- Rb2O2 in P-62m: DFT-HSE06 calculated Eg 3.7 eV
- hexagonal ZnSc₂Ga₂O₇ in P6₃mc, hexagonal, (10-10) face: DFT-r2SCAN E_surf 1.2 J m-2
- Ba11Ca6MgB12N24 in Cm: r2SCAN+rVV10 mean atomic volume 16 Å³ per atom
- hexagonal TiCoGe in P-62m, hexagonal, (11-21) face: DFT-r2SCAN E_surf 1.8 J m-2
- orthorhombic Bi₂Ti₃O₉ in Ima2, orthorhombic: DFT-HSE06 calculated smallest valence-to-conduction band separation at the same k-point 3.77 eV, calculated SOC-corrected band gap 3.57 eV
- CaGe2O5 in Pbam: DFT-HSE06 mean atomic volume 11 Å³ per atom; vs experiment: CaGe2O5 (P1): volume = 11.28 Å³/atom (diffraction)
- monoclinic CaAg₃F₆ in C2/m, monoclinic: DFT-r2SCAN heat of formation -2.1 eV/atom
- KW2O4F5 in I-42m: HSE06+D3 calculated Eg 5.2 eV
- Fe5CoAl6 in P2/m: DFT-r2SCAN density ρ 5.61 g/cc, energy above the convex hull of competing phases 48 meV per atom, E_coh 4.38 eV/atom, DOS(EF) 0.48 per eV per atom
- tetragonal TaVO₅ in P4/n, tetragonal: DFT-r2SCAN optical dielectric constant calculated with r2SCAN 4.97
- Co8Al12Ge3Si in R-3m: DFT-r2SCAN mean atomic volume 13 Å³ per atom
- cubic NiCd₄ in Im-3m, cubic, (100) face, non-spin-polarized: DFT-r2SCAN E_surf 1.0 J m-2
- SrNd2Ga2O7 in Cmcm: DFT-r2SCAN mean atomic volume 12 Å³ per atom
- monoclinic Mg₅Re₂N₈ in Pm, monoclinic: DFT-HSE06 calculated Eg 3.6 eV
- monoclinic CaYAlTiO₆ in P2₁, monoclinic: DFT-r2SCAN density ρ 4.67 g/cc, energy above the convex hull of competing phases 3 meV per atom, E_coh 6.69 eV/atom
- monoclinic BeAl₄B₂O₁₀ in P2₁/c, monoclinic, interstitial hydrogen: r2SCAN, against HSE06's band edges donor ionization energy 3.25 eV, acceptor level position above Ev 5.18 eV, deepest defect level measured from the nearest band edge 3.25 eV
- rhombohedral Ni₅Zn₃GaAs in R3m, rhombohedral: DFT-HSE06 calculated Eg 0.0 eV
- orthorhombic KLi₉Ba₁₇Sc₉Ge₁₂Si₆ in Pmm2, orthorhombic: r2SCAN+rVV10 G-modulus 20 GPa, Young's modulus 51 GPa
- orthorhombic Cs₂AgNbS₄ in Fddd, orthorhombic, (001) face, against: InP: band alignment (HSE06, as a correction to r2SCAN+rVV10) (remark: about 0.6 eV more on a face of like energy) ΔEc relative to InP (HSE06, most stable surface) 2.18 eV
- Sr3PtHfTiO9 in P21/c: DFT-r2SCAN magnetic moment per atom 0.0 μ_B/atom
- rhombohedral NaDyTe₂ in R-3m, rhombohedral: r2SCAN+rVV10 (remark: 4f moments left out) magnetic moment per atom 0.0 μ_B/atom
- tetragonal Cu₂HgSiSe₄ in I-42m, tetragonal, interstitial hydrogen: r2SCAN, against HSE06's band edges donor ionization energy 0.09 eV, acceptor level position above Ev 0.84 eV, deepest defect level measured from the nearest band edge 0.09 eV, formation energy of H_i⁺ at the VBM 1.01 eV
- monoclinic CdSi₁₂O₂₄ in Cm, monoclinic: DFT-HSE06 calculated smallest valence-to-conduction band separation at the same k-point 4.07 eV, calculated SOC-corrected band gap 3.95 eV
- LiNiF6 in R-3: r2SCAN+U+rVV10 bulk elastic modulus 44 GPa